First-principles data

crystal	symmetry	case	functional	remark	result	observed
LaB2C2	P4/mbm	-	r2SCAN meta-GGA	-	reflectivity difference ΔR between polarisations at λ = 633 nm 3 points; average interband ε2 from 800 to 2500 nm 4.0; volume-normalized absorption cross-section of a small spherical particle in water, averaged over λ = 700–1350 nm 19.6 μm² per μm³; volume-normalized absorption cross-section of a small spherical particle in water, averaged over λ = 400–700 nm 15.8 μm² per μm³	-
gallium sesquitelluride	No. 9	-	r2SCAN+rVV10	-	total magnetic moment per atom 0.00 μ_B/atom	-
α-elemental sulfur	-	-	HSE06+D3	-	volume per atom 24.5 Å³ per atom	volume 25.76 Å³/atom (298 K, diffraction)
GdRu3B2	P6/mmm	-	r2SCAN meta-GGA	-	E_f -0.48 eV atom⁻¹	-
Sc2RhAl	No. 225	-	r2SCAN meta-GGA	-	calculated band gap 0.00 eV	-
MnCu4Sn	No. 216	-	GGA-PBEsol	-	maximum spin polarization of the phonon-limited current over all directions 0.00 %; magnitude of the mean phonon-limited current spin polarization 0.00 %; electron-phonon resistivity at 300 K along the direction of highest conductivity 17.94 μΩ-cm	-
GeP2Se6	No. 146	-	TASK	-	calculated TASK lowest direct band gap minus fundamental band gap 0.16 eV	-
copper antimony ditelluride	No. 62	-	HSE06 hybrid DFT	-	calculated band gap 0.77 eV	-
BaMn2Ru4O11	No. 15	-	r2SCAN meta-GGA	-	bulk elastic modulus 177 GPa	-
CsTlTe5(010)	No. 63	-	r2SCAN+rVV10	-	valence band maximum below the vacuum level 3.59 eV	-
ordered CdSe0.8S0.2(11-21)	No. 156	-	r2SCAN+rVV10	-	γ_surf 0.51 J m⁻²	-
Zn3BeS4	R3m	-	Boltzmann equation in the hybrid HSE06	-	coherence fraction κC/κL at 300 K (HSE06, BTE) 1.70 %; ratio of largest to smallest principal lattice thermal conductivity at 300 K from the phonon Boltzmann equation at the HSE06 level 1.10; phonon thermal conductivity κph at 300 K in the direction of poorest heat conduction, calculated with HSE06 15.9 W/(m K); mode-averaged relative phonon linewidth ⟨Γ/ω⟩ (HSE06 + BTE, 300 K) 1.27 %; average lattice thermal conductivity at 300 K from the Boltzmann transport equation (HSE06) 16.91 W/(m K)	-
CaIn2Bi	No. 99	-	r2SCAN+rVV10	-	calculated band gap 0.00 eV	-
CdIn2GeN4	No. 31	-	G0W0 with the Wannier-Mott model (from r2SCAN)	with the binding by the Wannier-Mott model	calculated optical energy gap from BSE on top of G0W0 1.35 eV; lowest zero-momentum exciton energy EX (G0W0/BSE) 1.35 eV	-
Sc8OsPt2	No. 12	-	the Boltzmann equation for a metal (on r2SCAN's electron-phonon coupling, with PBEsol's spin-orbit correction)	-	r2SCAN electron mean free path at 300 K, including any spin-orbit correction 1.5 nm; electron-phonon resistivity ρe-ph at T = 300 K 212.39 μΩ-cm; line resistivity at 8 nm linewidth and 300 K (square cross-section, r2SCAN with any spin-orbit coupling correction) 202.8 μΩ-cm; electron Drude lifetime τD at T = 300 K from r2SCAN, with spin–orbit correction if any 6.8 fs; maximum-to-minimum directional resistivity ratio from r2SCAN with any spin-orbit coupling correction 1.76; phonon-limited resistivity at 300 K along the most conductive direction (r2SCAN, with any spin-orbit correction) 178.86 μΩ-cm	-
TiV3	No. 65	start: r²SCAN	G0W0 from r2SCAN	-	G0W0 electron lifetime at 2 eV 4.8 fs; electron λ_inel (2 eV, G₀W₀) 1.1 nm; inelastic lifetime τ of 2 eV holes in the G0W0 approximation 2.6 fs; inelastic scattering length of holes at 2 eV in the G0W0 approximation 0.7 nm; electron λ_inel (5 eV, G₀W₀) 0.6 nm	-
Li2Ti6O13	C2/m	-	r2SCAN meta-GGA	-	G 41 GPa; Young's modulus of elasticity 113 GPa	-
NbVO5	No. 129	-	r2SCAN meta-GGA	-	total magnetic moment per atom 0.00 μ_B/atom	-
DyAl2Ge2	No. 164	-	r2SCAN meta-GGA	-	crystallographic density Dx 5.84 g cm⁻³; formation energy with respect to competing phases -47 meV per atom; total density of states (TDOS) at EF 0.28 per eV per atom	-
Cd3Nb2O8	No. 64	-	HSE06 hybrid DFT	-	volume per atom 14.6 Å³ per atom	-
SmBS3	No. 33	-	r2SCAN meta-GGA	-	volume per atom 19.9 Å³ per atom	volume 19.53 Å³/atom (298 K, diffraction)
YSc3O6(10-1)	No. 11	-	r2SCAN meta-GGA	-	γ_surf 1.49 J m⁻²	-
HgZn2Te3	No. 44	-	r2SCAN+rVV10	-	volume per atom 30.1 Å³ per atom	-
gallium(III) antimonide	No. 139	-	r2SCAN meta-GGA	-	calculated band gap 0.00 eV	GaSb (zinc blende, F-43m): band gap 0.81 eV (0 K, low-temperature photoluminescence)